Computed values

NiMnTeO6 (P42nm)
functional: r²SCAN
remark: the magnetic order is undecided
net magnetic moment μ: 0.56 Bohr magnetons per atom

AgBF$_{5}$ (#15)
functional: r²SCAN
formation enthalpy: -2.31 eV atom⁻¹

CsVCl3 (P63/mmc)
functional: r²SCAN+U+rVV10
calculated density: 3.60 g cm⁻³
E$_{hull}$ (compound itself excluded from the hull): -62 meV per atom

Lu2Pt3Si (P-1)
functional: r²SCAN
formation enthalpy: -1.25 eV atom⁻¹

CrRbCl$_{3}$ (#15)
functional: r²SCAN+U
calculated density: 2.98 g cm⁻³
E$_{hull}$ (compound itself excluded from the hull): -10 meV per atom

V$_{2}$ZrLi$_{2}$O$_{5}$ (#15)
functional: r²SCAN
energy advantage of parallel spin alignment over the best alternative arrangement: -297 meV per magnetic atom

ordered Ba$_{0.5}$Ca$_{0.5}$CO$_{3}$ (#2)
functional: r²SCAN
net magnetic moment μ: 0.00 Bohr magnetons per atom

GaAgTl$_{2}$F$_{6}$ (#148), gap: HSE06, wavelength: 589, thickness: 500
functional: r²SCAN+rVV10 with independent particles and HSE06's gap, at 589 nm
index of refraction at λ = 589 nm (if hν is below the direct bandgap): 1.80
Δn at 589 nm (for hν < direct E$_{g}$): 0.023

Th$_{2}$LuH$_{6}$ (#139)
functional: r²SCAN+rVV10
calculated density: 9.56 g cm⁻³
E$_{hull}$ (compound itself excluded from the hull): 2 meV per atom
energy of cohesion: 4.14 eV atom⁻¹
N(E$_{F}$): 0.19 per eV per atom

Rh$_{6}$Ti$_{2}$H (#225)
functional: r²SCAN
net magnetic moment μ: 0.00 Bohr magnetons per atom

Li3SbO4 (P2/c)
functional: HSE06
V/N: 9.4 Å³ per atom
experiment: volume 9.49 Å³/atom (293 K, diffraction)

Cr$_{2}$S$_{3}$ (#167)
functional: r²SCAN
calculated density: 3.89 g cm⁻³
E$_{hull}$ (compound itself excluded from the hull): 7 meV per atom
energy of cohesion: 4.20 eV atom⁻¹
experiment: Cr2S3 (phase not stated): density 3.8 g/cm³ (at STP), cohesive energy 4.05 eV per atom (heats of formation)